DFT results

With DFT-r2SCAN, we obtain for hexagonal TaCsS$_{3}$ in P6$_{3}$mc a volume per atom of 28.8 A^3/atom.

Calculations on rhombohedral BiNaS$_{2}$ in R$\bar{3}$m (-1.6% biaxial strain in the (0001) plane) with r2SCAN+D3(BJ) yield a volume per atom of 22.9 A^3/atom.

Calculations on TiTaSi4 in F222 with DFT-PBE yield a volume per atom of 14.5 A^3/atom.

With PET-OMat-S (machine-learned potential), we obtain for In4AlP3Sb2 in Cm a volume per atom of 28.7 A^3/atom.

Calculations on monoclinic AlSc$_{3}$N$_{4}$ in Pm (-3% biaxial strain in the (010) plane) with SevenNet-l3i5 (machine-learned potential) (remark: doubtful) yield a volume per atom of 12.5 A^3/atom.

With rSCAN, we obtain for orthorhombic Ta$_{2}$AsP in Imm2 a volume per atom of 16.5 A^3/atom.

With CHGNet 0.3.0+D3(BJ) (machine-learned potential), we obtain for Sn3GeO8 in C2/m (+1% biaxial strain in the (001) plane) a volume per atom of 11.7 A^3/atom.

With DFT-PBEsol, we obtain for tetragonal Ti$_{2}$ZrBa$_{3}$O$_{9}$ in P4mm a volume per atom of 13.4 A^3/atom.

Calculations on trigonal NiRu$_{2}$Si$_{6}$ in P$\bar{3}$m1 with DFT (LDA) yield a volume per atom of 14.0 A^3/atom.

In the lab, NaH (Fm-3m) shows a volume of 14.53 Å³/atom (diffraction). Calculations on B1 NaH with DFT-r2SCAN yield a volume per atom of 13.8 A^3/atom.

Calculations on rhombohedral Cd$_{2}$SeTe in R3m (-2.4% biaxial strain in the (0001) plane) with DFT-PBEsol yield a volume per atom of 30.3 A^3/atom.

With PET-OMat-S (machine-learned potential), we obtain for SrMnOS in Pmmm a volume per atom of 21.0 A^3/atom.

In experiments on RuTi (Pm-3m) at ambient pressure, the volume is 14.47 Å³/atom (diffraction). Calculations on CsCl-type RuTi (at 7.5 GPa) with PET-OMat-S (machine-learned potential) yield a volume per atom of 14.1 A^3/atom.

Measurements on NbN (Fm-3m) find a volume of 10.50 Å³/atom (diffraction). Calculations on NbN in Fm-3m with DFT-PBE yield a volume per atom of 10.8 A^3/atom.

With PET-OMat-S+D3(BJ) (machine-learned potential), we obtain for chalcopyrite ZnSiAs$_{2}$ a volume per atom of 21.4 A^3/atom.

With PET-OMat-S (machine-learned potential), we obtain for Al3PAs2 in Imm2 a volume per atom of 22.6 A^3/atom.